First-principles data

According to r2SCAN, Y₂Zn₃ in Cmcm has an average volume per atom of 21.4 Å3/atom. At the r2SCAN+U level, MoSi2O6 in C2/c shows an average volume per atom of 12.3 Å3/atom. According to r2SCAN+rVV10, HfZr₂Se₆ in P-3m1 has an average volume per atom of 25.5 Å3/atom. According to r2SCAN, YPt2Zn3 in P6/mmm has an average volume per atom of 17.0 Å3/atom. At the r2SCAN level, HfCoGa₅ in P4/mmm shows an average volume per atom of 15.7 Å3/atom. According to r2SCAN+rVV10, LaGaTeO₆ in P-31c has an average volume per atom of 13.3 Å3/atom. According to r2SCAN, Ta₄Ru in I4/m has an average volume per atom of 17.0 Å3/atom. At the LDA level, Zr2NiGe2 in C2/m shows an average volume per atom of 16.1 Å3/atom. According to r2SCAN, RhCu7 in Fm-3m has an average volume per atom of 11.8 Å3/atom. At the r2SCAN level, Ti3InO in Pm-3m shows an average volume per atom of 14.8 Å3/atom. At the r2SCAN level, Fe₂Zn in P-3m1 shows an average volume per atom of 12.1 Å3/atom. At the r2SCAN+rVV10 level, LiN₂ in P6₃/mmc shows an average volume per atom of 9.5 Å3/atom. At the r2SCAN+rVV10 level, Nd₂(C₄H₄O₄)₂(C₂O₄)·2H₂O in P-1 shows an average volume per atom of 9.7 Å3/atom. In the lab, it shows a volume of 10.14 Å³/atom (291 K, diffraction). At the r2SCAN level, Ti₄₇ReIn₁₆ in Cm shows an average volume per atom of 18.2 Å3/atom. At the r2SCAN level, AgAu₅Ge in P4/mmm shows an average volume per atom of 18.2 Å3/atom. At the r2SCAN level, V₃SiC in Cmcm shows an average volume per atom of 11.4 Å3/atom. At the r2SCAN+rVV10 level, Na2Sr6Ni in Fm-3m shows an average volume per atom of 46.1 Å3/atom. At the r2SCAN0 level, Pd8Pt7TiF48 in R-3 shows an average volume per atom of 13.1 Å3/atom. According to r2SCAN+rVV10, GaSiO₃ in C2/c has an average volume per atom of 11.1 Å3/atom. At the r2SCAN+rVV10 level, BaCu₂SnSe₄ in Ama2 shows an average volume per atom of 26.1 Å3/atom. As measured, it has a volume of 26.37 Å³/atom (298 K, diffraction). According to r2SCAN, TiAl₂Si in I-4m2 has an average volume per atom of 14.6 Å3/atom. According to HSE06+D3, (NH₄)₈Zr(TeBr₆)₃Br₆ in Pm-3m has an average volume per atom of 17.3 Å3/atom. According to r2SCAN, BiAsS₃ in Pna2₁ has an average volume per atom of 26.3 Å3/atom. According to r2SCAN+rVV10, RhNb₉S₂₀ in P-1 has an average volume per atom of 19.6 Å3/atom.